First-principles data

Within rev-vdW-DF2, rock salt HoN is found to have a ΔE_f of -1.94 eV per atom. In experiments on it, the formation enthalpy is -356 kJ/mol (rock salt). Within optB88-vdW, α-Ti3AlC2 is found to have a ΔE_f of -0.85 eV per atom. Within r2SCAN+D4, Ga1 Y1 (Cmcm) is found to have a ΔE_f of -0.76 eV per atom. In the lab, it shows a formation enthalpy of -140 kJ/mol (powder, high-temperature direct synthesis calorimetry). L12 Mn3Ir (Pm-3m) was studied in r²SCAN, where its ΔE_f equals -0.36 eV per atom.